How well do first-principles methods describe Pb8O3(B2O5)(BO3)2 (Aea2)?

Volume: calculated: r2SCAN 16.35 Å³/atom | lab: 15.97 Å³/atom (296 K, diffraction)